Q: What does HSE06+D3(BJ) give for Se (space group P3121) (under +1.5% shear between [11-20] and [0001])?
A: The calculated band gap is 1.11 eV.
Measurements on unstrained Se (P3121) find a band gap of 1.8 eV (298 K).

Q: What does MS-B86bl give for Ag2SrY (space group P4/mmm)?
A: The mean Fermi velocity is 4.529 10⁵ m/s.

Q: What does BLYP give for Hf2N (space group R-3m)?
A: The formation energy is -1.24 eV per atom.

Q: What does SevenNet-0 (machine-learned potential) give for AgBiO3 (space group C2/m)?
A: The volume is 16.5 Å³ per atom.
Experimentally, AgBiO3 (R-3) has a volume of 14.81 Å³/atom (diffraction).

Q: What does DFT-r2SCAN give for Pd8Te (space group I4/mmm)?
A: The volume is 15.6 Å³ per atom.

Task: estimate the DFT-HSE06 result for Ba2Br6KTl (space group R3).
Answer: formation energy -2.05 eV per atom

Q: What does DFT-HSE06 give for H2HfTe (space group R3m)?
A: The volume is 13.7 Å³ per atom.

Task: estimate the DFT-PBEsol result for Nb2NiSi2 (space group Immm).
Answer: bulk modulus 216 GPa